First-principles data

Formula & Symmetry & System & Theory & Remark & Result & experimental value \\
\hline
Sc3AlGaN5 & Imm2 & +0.75% biaxial strain in the (010) plane & MACE-MPA-0 (machine-learned potential) & - & average volume per atom 10.7 Å^3/atom & - \\
CdO4PdSr2 & P4/mmm, No. 123 & - & SevenNet-0 (machine-learned potential) & without LO-TO splitting & maximum zone-center phonon frequency (no LO-TO splitting) 668 cm^-1 & - \\
C2ISc3 & P-3m1, No. 164 & - & HSE06 & - & calculated lowest direct bandgap 1.447 eV & - \\
AsSiW & P4/nmm, No. 129 & - & PET-OMAD-S (machine-learned potential) & - & modulus of rigidity (Hill average) 75.28 GPa; Young's modulus (Voigt–Reuss–Hill average) 197.9 GPa; second-order elastic constant C11 212.4 GPa; second-order elastic constant C12 163.7 GPa; second-order elastic constant C13 133.4 GPa; second-order elastic constant C33 330.9 GPa & - \\
Ag3Co3Fe2 & P4mm, No. 99 & - & PBEsol & doubtful & spin polarization near E_F -55.00 % & - \\
PtSbY & F-43m, No. 216 & - & PBEsol & - & Poisson's ratio (Voigt–Reuss–Hill average) 0.293; v_L (polycrystal) 4.329 km s⁻¹; transverse elastic wave velocity in the polycrystal 2.344 km s⁻¹; θ_D^el 273.1 K & longitudinal speed of sound = 4.409 km/s (polycrystal, 92.4% dense, ultrasonic pulse echo), transverse speed of sound = 2.512 km/s (polycrystal, 92.4% dense, ultrasonic pulse echo), Debye temperature = 283 K (polycrystal, 92.4% dense, from elastic constants, from ultrasonic pulse-echo speeds of sound) \\
HfO6Ti2 & C222, No. 21 & - & SevenNet-l3i5 (machine-learned potential) & - & E_form -3.10 eV/atom & - \\
Co3Ru3TaW & P4mm, No. 99 & - & PBEsol & - & E_form -0.12 eV/atom & - \\
ordered W0.5Mo0.5Se2 & P-6m2, No. 187 & +4.5% biaxial strain in the (0001) plane, other dimensions held & PET-OMat-S+D3(BJ) (machine-learned potential) & without LO-TO splitting & maximum zone-center phonon frequency (no LO-TO splitting) 331 cm^-1 & - \\
O5TaV & C2/m, No. 12 & - & PBEsol & - & E_form -2.42 eV/atom & - \\
TiSiC2 & R3m & +0.8% uniaxial strain along [11-20] & PBEsol & - & mean transverse normal strain -0.194 % & - \\
ordered ZnS0.5Te0.5 & P-4m2, No. 115 & - & HSE06@PBE & - & calculated lowest direct bandgap 1.742 eV & - \\